Calculated properties

crystal, symmetry, system, theory, remark, result, measured
(100) ordered W₀.₅Mo₀.₅N surface, Imm2, 7.1 Å film, DFT (PBEsol), -, workfunction 4.51 eV, -
(001) rock-salt cesium chloride surface, -, 3.5 Å film, hybrid DFT (HSE06), -, E_vac − E_CBM 1.11 eV, -
MoReSe₄, Cm, -, rev-vdW-DF2, doubtful: it includes the strain energy of another functional's geometry, ΔEf -0.37 eV atom⁻¹, -
hexagonal hafnium diboride, -, -, DFT (r2SCAN), -, density of states N(E) averaged over approximately EF ± 0.2 eV 0.097 states/eV per atom, -
Pt₃Ni₅Si₈, Cm, "neutral nickel vacancy (site 4 of 4), 32-atom cell, from the pure elements", DFT (PBE), -, formation energy E_f 1.48 eV, -
BiSbSeTe₂, C2/m, -, PET-OMAD-S+D3(BJ) (machine-learned potential), -, K0 45 GPa, -
LiBO₂ (lithium metaborate), P2₁/c, "(010) facet, 6.6 Å film", AM05, -, E_vac − E_CBM 0.64 eV, -
boron subarsenide (B₆As), -, -, HSEsol, -, theoretical largest spacing between adjacent energy levels near the Fermi level 3.392 eV; theoretical E_LUMO − E_HOMO 3.392 eV, "band gap = 3.47 eV (0 K, photoluminescence at 8-294 K)"
(101) rutile-type silicon dioxide surface, -, 6.8 Å film, DFT (PBEsol), -, E_vac − E_CBM 2.65 eV, SiO2 (phase not stated): electron affinity = 0.9 eV
(100) CsCNS surface, Pnma, 12.3 Å film, DFT (LDA), -, E_vac − E_CBM 1.60 eV, -
WCo, P6̄m2, -, DFT (PBE), -, density of states N(E) averaged over approximately EF ± 0.2 eV 1.011 states/eV per atom; spin polarization around the Fermi energy -16.76 %; largest atomic spin magnetic moment 0.599 μ_B, -
WPN, P3m1, -, RPBE, -, arithmetic mean of the Voigt and Reuss shear moduli 141.0 GPa; isotropic Young's modulus in the Voigt–Reuss–Hill (VRH) scheme 353.5 GPa; isotropic Poisson ratio (VRH) 0.253; polycrystalline P-wave velocity 6.524 km/s; vt (polycrystal) 3.750 km/s; elastic-constant Debye temperature TD 532.4 K, -
(010) La₃LuO₆ surface, Cm, 3.8 Å film, DFT (PBE), -, ionization energy 4.09 eV, -
rock-salt ZrN, Fm-3m, "(001) surface, 20.5 Å film", DFT (PBE), -, workfunction 2.25 eV, ZrN (Fm-3m): work function = 3.9 eV
H₄MgCdO₄, C2/m, -, DFT (LDA), -, conduction-band effective mass 0.36 m_e, -
(100) PdNiSi₂ surface, Pmn2₁, 10.2 Å film, DFT (LDA), -, density of states N(E) averaged over approximately EF ± 0.2 eV 0.378 states/eV per atom, -
gamma-HMnO2, P21/c, "Cl substituting for O (3-fold site), 1 in 16", DFT (LDA), -, total spin moment ms of the cell 0.904 μ_B; largest atomic spin magnetic moment 4.433 μ_B, -
TaN (tantalum mononitride), P6₃/mmc, "(101̄0) facet, 5.1 Å film", DFT (r2SCAN), doubtful: it includes the strain energy of another functional's geometry, surface energy 2.25 J/m², -
Sr₂HfTiO₆, I4/m, "potassium substituting for strontium, 1 in 6", DFT (PBE), -, ΔE_sub 4.31 eV, -
(112̄0) RbGdS₂ surface, R3̄m, 8.1 Å film, DFT (PBEsol), -, magnetic moment 1.75 μB/atom, -
InGaS3, R3c, "(11-20) surface, 6.4 Å film", DFT (PBEsol), -, ionization energy 6.30 eV, -
(100) ordered In₀.₅Al₀.₅N surface, Pmn2₁, 4.9 Å film, DFT (PBEsol), -, ionization energy 5.23 eV, -
wolframite-type scandium niobate, P2/c, -, DFT (PBEsol), -, "a-axis lattice constant 4.813 angstrom; b 5.666 angstrom; lattice parameter c 5.076 angstrom; calculated density 4.845 g/cm3; mean nearest-neighbour distance 1.940 angstrom; ∠(a, c) of the conventional cell 91.16 degrees", -
MgGeO₃ (magnesium metagermanate), C2/m, -, DFT (r2SCAN), doubtful: it includes the strain energy of another functional's geometry, ΔEf -2.37 eV atom⁻¹, MgGeO3 (phase not stated): formation enthalpy = -1208.3 kJ/mol (298 K)
Nb₂C (niobium subcarbide), P3̄m1, "(101̄0) facet, 13.5 Å film", DFT (PBEsol), -, workfunction 3.34 eV, -
KInS2, I-42d, "(110) surface, 10.1 Å film", DFT (PBEsol), -, surface energy 0.40 J/m², -
Al₂Cu, P3̄m1, "neutral aluminum vacancy, under +2% of biaxial strain in the (0001) plane ({111} on the underlying cubic axes), 27-atom cell, Al-rich", DFT (PBEsol), doubtful, formation energy E_f 1.49 eV, -
TiTa₂Si₆, C222, -, PET-OMAD-S (machine-learned potential), without LO-TO splitting, ω_max(Γ) 397 cm^-1, -
ordered In₀.₅Ga₀.₅S, P6₃mc, "two-dimensional crystal, 4 layers", HSE06+D3(BJ), doubtful, ionization energy 6.81 eV, -
Li₅CuCl₆, P3m1, "neutral chlorine vacancy (site 4 of 6), 36-atom cell", PBE+U, -, total spin moment ms of the cell 1.001 μ_B; largest atomic spin magnetic moment 0.133 μ_B, -
Ca₂CuO₂Br₂, I4/mmm, "two-dimensional crystal, 1 layer", PBE+D3(BJ), -, ΔEf -2.02 eV atom⁻¹, -
O3-type NaCrS2, R-3m, "neutral Cr vacancy, 28-atom cell, from the pure elements", PET-OMat-S (machine-learned potential), -, formation energy E_f 3.78 eV, -